r2SCAN+rVV10 run on Sn2PtSe6 (C2/m), sheet, 1 layer finished: formation energy = -0.38 eV/atom
BEEF-vdW run on ordered Mg0.2Cd0.8Se0.4Te0.6 (R3m), (11-20) facet, film thickness 6.7 Å (remark: doubtful: it includes the strain energy of another functional's geometry) finished: surface energy = 0.31 J/m2
HSE run on TiNi3Zn2 (P-3m1), substitutional Ag on the Zn site (Ag_Zn) (site 1 of 3), 1 of 12 replaced finished: density of states within about 0.4 eV of the Fermi level = 0.500 states/eV per atom
HSEsol run on NiCu (Pnma), (100) surface, 10.5 Å film finished: calculated band gap = 0.00 eV
GGA-PBEsol run on ZrIr2Si, film with its surfaces parallel to the (001) planes, ~10 Å thick, indexed on the ordered crystal's axes, outermost Ir replaced by Co finished: work function = 4.04 eV
GGA-PBEsol run on ZnCuO2 (P4/mmm) finished: transverse speed of sound in a polycrystal = 2.829 km/s, elastic Debye temperature = 449.2 K
GGA-PBEsol run on SrCaPtAu (F-43m) finished: calculated band gap = 0.00 eV
EAM (force field) run on AgAl5 (P-3m1) finished: bulk modulus = 87 GPa
HSE run on ordered In0.25Ga0.75P (P-4m2), neutral Ga on the In site (Ga_In), 32-atom host supercell finished: mean outward shift of the defect site's first shell of neighbours = -0.130 Å, largest shift of a host atom = 0.131 Å
rev-vdW-DF2 run on yttrium fluoroselenide (P63/mmc), (11-20) facet, film thickness 3.9 Å finished: ionization potential = 6.72 eV
r2SCAN+rVV10 run on Mo3S5Se (P3m1), substitutional As on the S site (As_S) (site 2 of 5), 1 of 20 replaced finished: lattice constant a = 3.211 Å, lattice constant c = 18.46 Å, mean distance from the doped site to its 3 nearest neighbours = 2.522 Å, change in volume per atom = -0.633 %
PET-OMat-S (machine-learned potential) run on ordered ZrPtSi0.5Ge0.5 (Pmn21) finished: transverse speed of sound in a polycrystal = 2.750 km/s, elastic Debye temperature = 355.6 K
TPSSh run on AgCuIn2Se2Te2 (C2) finished: calculated widest gap near the Fermi level = 0.578 eV, calculated gap between filled and empty levels = 0.578 eV
GGA-PBEsol run on ordered Cd0.5Zn0.5Se (Pmn21), (100) facet, film thickness 6.2 Å finished: calculated smallest direct gap = 1.956 eV [experimental value: bulk Cd0.5Zn0.5Se (alloy, F-43m): band gap 2.1 eV (experimental value quoted from Adachi's 2009 compilation)]
DFT-LDA run on Au2Al, film with its surfaces parallel to the (110) planes, ~10 Å thick, outermost Au replaced by Ag finished: density of states within about 0.2 eV of the Fermi level = 0.261 states/eV per atom
r2SCAN+D3(BJ) run on Mg2Rh3In (Cmmm) finished: density of states within about 0.2 eV of the Fermi level = 0.362 states/eV per atom
SOGGA run on BaCaZn (P4/mmm), (110) facet, film thickness 8.2 Å (remark: doubtful: it includes the strain energy of another functional's geometry) finished: surface energy = 0.52 J/m2
r²SCAN run on Sr2MgIr4Sb3 (P-4m2), Pb substituting for Sb (5-fold site), 1 in 12 finished: substitution energy = 1.11 eV
MS-B86bl run on TaVSn2Se8 (P-1) finished: magnetic moment = 0.15 μB/atom
DFT-LDA run on SrHfP2 (R3m), neutral Li interstitial, 28-atom cell finished: density of states within about 0.4 eV of the Fermi level = 0.225 states/eV per atom
r²SCAN run on Sc4HfN5 (Immm) finished: density of states within about 0.4 eV of the Fermi level = 0.139 states/eV per atom
r²SCAN run on RhCu (I41/amd), (101) surface, 9.9 Å film finished: density of states within about 0.2 eV of the Fermi level = 1.306 states/eV per atom
r2SCAN+SOC run on Au12CuIn3 (Amm2), neutral In on the Au site (In_Au) (site 3 of 7), pure-element reservoirs, 32-atom supercell (remark: doubtful: it includes the strain energy of another functional's geometry) finished: formation energy = -0.32 eV
rVV10 run on UGa3 (Pm-3m) finished: density of states within about 0.4 eV of the Fermi level = 1.015 states/eV per atom, largest spin moment on one atom = 2.099 μB [experimental value: ordered moment 0.8 μB (AuCu3 type, for U, neutron diffraction or Mössbauer)]
GGA-PBEsol run on Pt2CuS4 (P-1) (remark: doubtful: it relaxed to a cell whose proportions differ from the given one's by over 8%) finished: calculated gap between filled and empty levels = 0.079 eV
OFR2 run on W5Mo3 (P4/mmm) finished: density of states within about 0.4 eV of the Fermi level = 0.537 states/eV per atom
HISS run on orthorhombic barium titanate, substitutional Cd on the Ti site (Cd_Ti), 25% Cd substitution (remark: doubtful) finished: net spin moment of the cell = 2 μB
GGA-PBEsol run on CaCuBi (F-43m), (110) facet, film thickness 4.7 Å finished: electron affinity = 2.90 eV
r²SCAN run on V2TaNb2C5 (C2/m) finished: lattice constant a = 10.26 Å, lattice constant b = 3.086 Å, lattice constant c = 7.570 Å, density = 8.420 g/cm³, mean distance to the nearest neighbour = 2.109 Å, β of the conventional cell = 119.5 °
HSE run on K2PdTe2 (Immm), (100) surface, 8.0 Å film (remark: doubtful: it includes the strain energy of another functional's geometry) finished: surface energy = 0.57 J/m2
r²SCAN run on TiVO4, film with its surfaces parallel to the (110) planes, thickness ≈ 14 Å, indexed as {112} in the underlying tetragonal cell, Se substituted for the outermost O (remark: doubtful: the cell isn't fully relaxed) finished: ionization potential = 5.39 eV
GGA-PBEsol run on Y4CuZn2Ga (R-3m), substitutional Hg on the Zn site (Hg_Zn), 1 of 8 replaced finished: substitution energy = -0.43 eV